Li₅Rh₂AlSi₂ in #160 was studied in DFT (r2SCAN), where its net moment equals 0.00 μB per atom. Within r2SCAN+rVV10, PtBrCl₂ in #12 is found to have a net moment of 0.00 μB per atom. Within r2SCAN+rVV10, CsSbTe in #11 is found to have a net moment of 0.00 μB per atom. NaHo₃Ni₄B₁₆ in #119 was studied in DFT (PBEsol) (remark: 4f moments left out), where its net moment equals 0.00 μB per atom. Within DFT (r2SCAN), LaNiAl₄Ge₂ in #166 is found to have a net moment of 0.00 μB per atom. Mg₃Au₂ in #127 was studied in DFT (r2SCAN), where its net moment equals 0.00 μB per atom. Within r2SCAN+D4, Li₃Rh in #191 is found to have a net moment of 0.14 μB per atom. K6ZnS4 in P63mc was studied in r2SCAN+rVV10, where its net moment equals 0.00 μB per atom. Within r2SCAN+rVV10, S4Cl in Imm2 is found to have a net moment of 0.00 μB per atom. BaHgSbH in #156 was studied in hybrid DFT (HSE06), where its net moment equals 0.00 μB per atom. Within DFT (r2SCAN), CaPdSn₂ in #63 is found to have a net moment of 0.00 μB per atom. Li7VN4 in P42/nmc was studied in DFT (r2SCAN), where its net moment equals 0.00 μB per atom. Within r2SCAN+D4, Ge₃Te₂Se in #156 is found to have a net moment of 0.00 μB per atom. Within DFT (r2SCAN), SrSnSe₂ in #166 is found to have a net moment of 0.00 μB per atom. LaBi2S4Br in C2/m was studied in r2SCAN+rVV10, where its net moment equals 0.00 μB per atom. SnGeF₄ in #39 was studied in rev-vdW-DF2, where its net moment equals 0.00 μB per atom. NaN₃ in #187 was studied in DFT (r2SCAN), where its net moment equals 0.00 μB per atom. Se₂Cl₂ in #60 was studied in r2SCAN+D4, where its net moment equals 0.00 μB per atom. Within r2SCAN+rVV10, ScTi₂PtN in #140 is found to have a net moment of 0.00 μB per atom. Within DFT (r2SCAN), PbSO₃ in #160 is found to have a net moment of 0.00 μB per atom. Within DFT (r2SCAN), CaRh2Be2 in I4/mmm is found to have a net moment of 0.00 μB per atom. Within DFT (r2SCAN), DyZnSn in #194 (remark: 4f moments left out) is found to have a net moment of 0.00 μB per atom. CuAlBr4 in P-42c was studied in r2SCAN+rVV10, where its net moment equals 0.00 μB per atom. Sc₃Al₂C₂PO₂ in #166 was studied in DFT (r2SCAN), where its net moment equals 0.00 μB per atom. PtAsS in #198 was studied in DFT (r2SCAN), where its net moment equals 0.00 μB per atom. Within r2SCAN+rVV10, Cs₂CaF₄ in #139 is found to have a net moment of 0.00 μB per atom. Within DFT (PBEsol), Na₃Au in #67 is found to have a net moment of 0.00 μB per atom. Zn₂PCl in #26 was studied in r2SCAN+rVV10, where its net moment equals 0.00 μB per atom. YMg₃Pd₂ in #191 was studied in DFT (PBE), where its net moment equals 0.00 μB per atom. NaAu₂Sb in #225 was studied in DFT (r2SCAN), where its net moment equals 0.00 μB per atom. Within DFT (r2SCAN), HoCuAgIn in F-43m (remark: 4f moments left out) is found to have a net moment of 0.00 μB per atom. Within DFT (r2SCAN), EuB6 in Pm-3m (remark: the magnetic order is undecided) is found to have a net moment of 0.98 μB per atom. In experiments on it, the net moment is 1 μB/atom.